Calculated properties

Formula, Symmetry, System, Method, Result, measured
Ru₃Ni, "P6̄m2, #187", at a (0001) biaxial strain of +1%, GGA-PBE, unit-cell parameter a 2.724 angstrom; unit-cell parameter c 8.332 angstrom, -
W (tungsten), "Im3̄m, #229", -, GGA-PBE, unit-cell parameter a 3.183 angstrom; volumetric mass density 18.94 g/cm^3; mean nearest-neighbour distance 2.756 angstrom; avg. distance from W to its 8 NNs 2.756 angstrom, "a = 3.164 Å (bcc, powder, 300 K, synchrotron XRD), density 19.3 g/cm³ (bcc, wire)"
Pb₃ZrTi₂O₉, "Pm, #6", "Ti-site Nb (5-fold site), 1 out of 4", GGA-PBEsol, unit-cell parameter a 5.765 angstrom; lattice constant b 4.008 angstrom; unit-cell parameter c 9.002 angstrom; average distance from the dopant site to its 5 nearest neighbors 1.974 angstrom; per-atom volume change ΔV/V0 0.767 %, -
GePbCSn, "R3m, #160", "Ge-site Ga, x_Ga = 14.3%", rev-vdW-DF2, unit-cell parameter a 4.037 angstrom; unit-cell parameter c 20.55 angstrom; average distance from the dopant site to its 4 nearest neighbors 2.629 angstrom; per-atom volume change ΔV/V0 -0.324 %, -
NbWSi₄, "C2/m, #12", biaxial ε∥ = -3% on (001) ≡ {101}_tet, GGA-PBEsol, unit-cell parameter a 8.355 angstrom; lattice constant b 3.131 angstrom; unit-cell parameter c 6.591 angstrom, -
MgIn2S4, Fd-3m, -, GGA-PBE, unit-cell parameter a 10.88 angstrom; volumetric mass density 3.938 g/cm^3; mean nearest-neighbour distance 2.535 angstrom; avg. distance from Mg to its 4 NNs 2.490 angstrom, "a = 10.687 Å (spinel), density 4.132 g/cm³ (spinel, X-ray density)"
In₂ScAlO₆, "P6̄m2, #187", -, GGA-PBEsol, unit-cell parameter a 3.362 angstrom; unit-cell parameter c 12.14 angstrom, -
zinc-blende GaN, F-43m, "As substituting for N, 1 in 27", GGA-PBE, unit-cell parameter a 4.595 angstrom; average distance from the dopant site to its 4 nearest neighbors 2.262 angstrom; per-atom volume change ΔV/V0 3.025 %, -
HfZrN2, P4/mmm, "O substituting for N (next to 4 Hf and 2 Zr), 1 in 16", GGA-PBEsol, unit-cell parameter a 3.200 angstrom; unit-cell parameter c 4.523 angstrom; average distance from the dopant site to its 6 nearest neighbors 2.348 angstrom; per-atom volume change ΔV/V0 0.146 %, -
In2Ga3PAs4, Cm, "Fe substituting for Ga (site 2 of 3), 1 in 9", r2SCAN meta-GGA, unit-cell parameter a 7.102 angstrom; lattice constant b 4.102 angstrom; unit-cell parameter c 16.92 angstrom; average distance from the dopant site to its 4 nearest neighbors 2.444 angstrom; per-atom volume change ΔV/V0 -0.285 %, -
3R-MoSSe, -, "Se-site Sb, x_Sb = 14.3%", PBE+D3(BJ), unit-cell parameter a 3.241 angstrom; unit-cell parameter c 18.23 angstrom; average distance from the dopant site to its 3 nearest neighbors 2.740 angstrom; per-atom volume change ΔV/V0 0.223 %, -
MgCd3O4, P-43m, "Y substituting for Cd, 8.33% Y", GGA-PBEsol, unit-cell parameter a 4.950 angstrom; average distance from the dopant site to its 4 nearest neighbors 2.141 angstrom; per-atom volume change ΔV/V0 0.781 %, -